Computed values

## HfNF (space group Pmmn)
DFT (r2SCAN) results
ion-clamped dielectric constant: 5.03

## BaPd2Sb2 (space group P4/nmm)
DFT (r2SCAN) results
ΔHf: -0.87 eV per atom

## K2Al2As2O7 (space group R-3m)
DFT (r2SCAN) results
magnetization M: 0.00 μ_B/atom

## ThZrPt (space group F-43m)
DFT (r2SCAN) results
crystal density: 10.72 g/cc
E_compound − E_competing phases: 407 meV atom⁻¹
cohesive energy per atom: 6.24 eV per atom
total density of states (TDOS) at EF: 1.30 per eV per atom

## Nb2O4(TeO3) (space group P2_12_12_1)
hybrid DFT (HSE06) results
calculated energy gap: 3.86 eV

## antiperovskite Nd3AlN
r²SCAN+rVV10 results
remark: 4f moments left out
magnetization M: 0.00 μ_B/atom

## Cu2TiGa (space group Fm-3m)
DFT (r2SCAN) results
lowest principal value of ρe-ph at room temperature from the r2SCAN functional: 18.04 μΩ-cm
resistivity anisotropy ρ_max/ρ_min (r2SCAN): 1
ρph(77 K) from Ziman's resistivity formula: 3.09 μΩ-cm
temperature coefficient of the phonon-limited resistivity at room temperature in r2SCAN: 0.36 % per K
Drude momentum relaxation time at room temperature calculated with r²SCAN: 11.6 fs
intraband plasma energy at the r2SCAN level: 4.85 eV

## Ba2ZnTeO6 (space group Fm-3m)
DD-r²SCANH with spin-orbit coupling results
calculated energy gap: 3.64 eV
lab value: Ba2ZnTeO6 (12-layer polytype, R-3m): band gap 3.52 eV (powder, UV-visible absorption)